Simulation summary

Calculations on KIF$_{4}$ (potassium tetrafluoroiodate(III)) (#12) with PBE0 yield a theoretical E$_{g}$ (direct) of 4.94 eV, a theoretical density of 3.15 g/cm^3 and a formation energy with respect to competing phases of 24 meV/atom.
Calculations on Cs$_{2}$AgNiF$_{6}$ (#26) with r2SCAN+U yield a theoretical density of 5.60 g/cm^3 and a formation energy with respect to competing phases of 27 meV/atom.
Calculations on ScMnBi2 (P-6m2) with r2SCAN yield a theoretical electronic band gap of 0.0 eV.
With rev-vdW-DF2, we obtain for Sb2Te3 (Cmcm) a V/N of 30 Å^3/atom. Measurements on Sb2Te3 (R-3m) find a volume of 31.97 Å³/atom (302 K, diffraction).
With HSE06 with spin-orbit coupling, we obtain for Na$_{2}$CuP (#194) an energy gap E$_{g}$ from HSE06 with spin-orbit interaction of 0.52 eV and an E$_{inv}$ (HSE06, negative for inverted bands) of 0.52 eV.
With r2SCAN+rVV10, we obtain for Ta$_{4}$C$_{3}$Sb$_{2}$ (#164) a V/N of 16 Å^3/atom.
With r2SCAN, we obtain for LaCdSn (#194) a total magnetic moment per atom of 0.0 μB/atom.
With r2SCAN, we obtain for Li$_{2}$SiTeO$_{6}$ (#146) an ε$_{∞}$ (r2SCAN) of 3.20.
Calculations on Yb$_{2}$AlGe$_{2}$ (#127) with r2SCAN yield a bulk modulus B of 70 GPa.
With PBE, we obtain for hcp indium metal (#194) (spin-paired calculation) a G of 4 GPa and an elastic modulus of 12 GPa. When In (A6, I4/mmm) is measured, the shear modulus is 3.68 GPa. When In (I4/mmm) is measured, the Young's modulus is 10.7 GPa (298 K).
With r2SCAN, we obtain for NaAuF4 (I4/mcm) a theoretical density of 5.98 g/cm^3, a formation energy with respect to competing phases of -98 meV/atom and a cohesive energy E$_{c}$ of 3.25 eV atom⁻¹. Measurements on NaAuF4 (I4/mcm) find a density of 5.88 g/cm³ (KBrF4 type, powder, X-ray density).
With r2SCAN+rVV10, we obtain for CsPaTe$_{3}$ (#221) a theoretical electronic band gap of 0.6 eV.
Calculations on Sr$_{2}$Pd$_{3}$Si$_{5}$ (#72) with r2SCAN yield a total magnetic moment per atom of 0.0 μB/atom.
With r2SCAN, we obtain for Li$_{3}$PS$_{4}$ (lithium orthothiophosphate) (#26) an ε$_{∞}$ (r2SCAN) of 3.90.
Calculations on CdPo (cadmium polonide) (#216) with r2SCAN+rVV10 yield a formation energy from the elements of -0.3 eV atom⁻¹.
Calculations on Ag2SiTe3 (Imm2) with r2SCAN yield a theoretical density of 5.68 g/cm^3, a cohesive energy E$_{c}$ of 2.95 eV atom⁻¹ and a DOS(E$_{F}$) of 0.126 per eV per atom.
Calculations on NaAgTiF6 (P-31c) (compare: mixture) with RPBE yield a GGA-RPBE atomic volume of 16.77 Å^3/atom and an E$_{form}$ (GGA-RPBE) of -2.714 eV atom⁻¹.
With r2SCAN, we obtain for Rb$_{2}$KGdCl$_{6}$ (#225) a formation energy from the elements of -2.4 eV atom⁻¹.
With r2SCAN+rVV10, we obtain for CaBiO$_{2}$Br (#107) a V/N of 19 Å^3/atom.
With PBE, we obtain for Eu$_{9}$O$_{8}$Cl$_{2}$ (#166) a formation energy from the elements of -2.7 eV atom⁻¹.
Calculations on SmAgTe$_{2}$ (#164) with HSEsol yield a V/N of 29 Å^3/atom.
Calculations on Ta4CoP (P4/mcc) with r2SCAN yield a G of 127.4 GPa and an elastic modulus of 324 GPa.
Calculations on PdCu$_{3}$Au$_{2}$ (#129) with r2SCAN yield a G of 49 GPa and an elastic modulus of 133 GPa.
With r2SCAN+rVV10, we obtain for K$_{2}$WTcO$_{6}$ (#225) a total magnetic moment per atom of 0.0 μB/atom.
With HSE06, we obtain for GaRuO$_{4}$ (#14) a theoretical E$_{g}$ (direct) of 1.81 eV and a theoretical density of 6.33 g/cm^3.
With r2SCAN+U+rVV10, we obtain for AgMnCl$_{3}$ (#12) a theoretical density of 3.99 g/cm^3 and a formation energy with respect to competing phases of 37 meV/atom.
With r2SCAN+rVV10, we obtain for RbPdAuCl4 (P2_1/m) a V/N of 29 Å^3/atom.
With PBE, we obtain for LaBi (Pm-3m) a theoretical density of 8.69 g/cm^3, a formation energy with respect to competing phases of 232 meV/atom, a cohesive energy E$_{c}$ of 4.22 eV atom⁻¹ and a DOS(E$_{F}$) of 0.87 per eV per atom.
With PBE, we obtain for CsBi (#88) a theoretical density of 5.41 g/cm^3, a formation energy with respect to competing phases of 2 meV/atom and a cohesive energy E$_{c}$ of 2.02 eV atom⁻¹.
Calculations on CrMoO$_{3}$ (#148) (element: Mo) with PBEsol+U+V yield an average linear-response Hubbard U of 4.54 eV, an average intersite interaction V with the ligands from linear-response theory of 0.95 eV and a fraction of d character at the top of the valence band in PBEsol+U+V of 59 %.
With r2SCAN, we obtain for LaYMgHfO$_{6}$ (#4) a formation energy from the elements of -3.6 eV atom⁻¹.
With HSE06, we obtain for Ra$_{2}$SnO$_{4}$ (#139) a formation energy from the elements of -2.3 eV atom⁻¹.